Simulation summary

MgCu₃Zn₂, film with its surfaces parallel to the (101̄0) planes, about 11 Å thick, with Pt for the outermost Cu; HSE; work function: 4.37 eV
Ti3Nb2C4 (space group C2/m), (001) surface, 6.5 Å film; HISS; work function: 3.35 eV
TiMoSi₄ (100) surface (space group C2/m, monoclinic), 13.5 Å film; rev-vdW-DF2; work function: 4.71 eV
MoVS3Se (space group Cm), sheet, 1 layer; HSEsol (remark: doubtful); work function: 6.14 eV
SrCa₂Mg₂Ga₂ (112̄0) surface (space group R3̄m, rhombohedral), 4.8 Å film; HSE; work function: 2.90 eV
SrIrNiSb₂ (100) surface (space group P4/nmm, tetragonal), 13.6 Å film; HISS; work function: 4.18 eV
Fe (space group Fm-3m), (111) surface, 5.9 Å film; r²SCAN (remark: doubtful); work function: 4.76 eV [observed: Fe (Im-3m): work function 4.81 eV ((111) face)]
Ta₁₀W (001) surface (space group C2/m, monoclinic), 6.2 Å film; GGA-PBEsol; work function: 3.85 eV
Ru₄RhAl₅, film with its surfaces parallel to the (110) planes, about 9 Å thick ({310} on the underlying cubic axes), with Pt for the outermost Al; r²SCAN; work function: 4.83 eV
CuIn₃ (010) surface (space group P2₁/m, monoclinic), 11.8 Å film; r²SCAN; work function: 4.10 eV
Ba, film with its surfaces parallel to the (0001) planes, about 14 Å thick, with Eu for the outermost Ba; PBEsol+SOC; work function: 2.60 eV
epsilon-Cu₃Sn (001) surface (space group Pmmn, orthorhombic), 14.3 Å film; GGA-PBEsol; work function: 4.53 eV
Sr₂Au₂Al (100) surface (space group Fdd2, orthorhombic), 10.8 Å film; DFT-LDA; work function: 2.45 eV
SrIrCuZn (112̄0) surface (space group R3m, rhombohedral), 4.3 Å film; optB88-vdW; work function: 3.93 eV
Ta2Mn (space group I4/mmm), (001) surface, 4.8 Å film; r2SCAN+rVV10; work function: 4.07 eV
Ti₃Pt₅ (110) surface (space group P4/mmm, tetragonal), 9.3 Å film; HSE; work function: 4.55 eV